Computed values

Formula; Symmetry; System; Functional; Remark; Result; experiment
CoGaGe; P4/nmm; (001)-plane biaxial strain: -2.4%; PBEsol; -; lattice strain perpendicular to the (001) planes 1.358 %; -
Nb3B4; Immm; (010)-plane biaxial strain: +1.6%; PBEsol; -; mean atomic volume 10.5 Å3/atom; unstrained Nb3B4 (Immm): volume = 10.97 Å³/atom (diffraction)
Ir3Al; I4/mcm; -; r2SCAN; -; "a 5.246 Å; c-axis length 8.190 Å; mass per unit volume 17.79 g/cm³; avg. NN distance rNN 2.536 Å; shortest Al–X distance (X in the first shell) 2.507 Å; d_max from Al to its first coordination shell 2.623 Å"; -
CaLaBiZrO6; R3; -; r2SCANh; -; "calculated minimum direct band gap 4.640 eV; median optical transition energy 8.583 eV"; -
Ag5Se2Cl; C2/m; (001)-plane biaxial strain: +2.4%; mBJ; -; calculated minimum direct band gap 2.081 eV; -
CS2 (carbon disulfide); P4_2/mnm; -; r2SCAN+rVV10; without LO-TO splitting; maximum zone-center phonon frequency (no LO-TO splitting) 1538 cm^-1; CS2 (Cmce): highest zone-centre phonon = 1530 cm⁻¹ (ATR infrared)
L12 CrPd3; -; (001)-plane biaxial strain: +1.6%; WC; -; calculated Eg 0.00 eV; -
CuAgSbO3; Pc; external pressure of 5 GPa; HSE06; -; "a 5.999 Å; b lattice parameter 5.716 Å; c-axis length 10.32 Å; mass per unit volume 7.395 g/cm³; avg. NN distance rNN 1.987 Å; shortest Sb–X distance (X in the first shell) 1.916 Å"; -
LaY2O4; Cmcm; (001)-plane biaxial strain: +0.75%; PBEsol; doubtful: the average over energy may be far from the value at the Fermi level itself, and can even change the other way; density of states within about 0.4 eV of the Fermi energy 0.256 states/eV per atom; -
Zn2InPN4; I-4; -; PBEsol; -; mean atomic volume 11.5 Å3/atom; -
Ti2VMoSe8; Pmm2; -; r2SCAN+rVV10; -; ΔHf -0.95 eV/atom; -
CsCoS2; R3m; -; HSE06; -; "stiffness matrix element C33 131.8 GPa; stiffness matrix element C44 32.07 GPa; isotropic Poisson ratio (VRH) 0.234; longitudinal sound velocity vl (polycrystalline) 4.947 km s⁻¹; transverse sound velocity vt of the polycrystalline aggregate 2.916 km s⁻¹; θD from the mean sound velocity 350.6 K"; -
RbIF6; R-3m; -; PET-MAD-S 1.6 (machine-learned potential); -; mean atomic volume 18.4 Å3/atom; -
Hg3ZnS2Se2; Cmm2; -3% uniaxial deformation along [100]; r2SCAN; -; mean atomic volume 25.7 Å3/atom; -
MoCoGe; P6_3/mmc; external pressure of 6 GPa; PBEsol; -; "density of states within about 0.2 eV of the Fermi energy 1.087 states/eV per atom; ΔH relative to Pnma 100.2 meV per atom"; -
CrWB4; P6/mmm; -; PET-OMat-S (machine-learned potential); -; ΔHf -0.21 eV/atom; -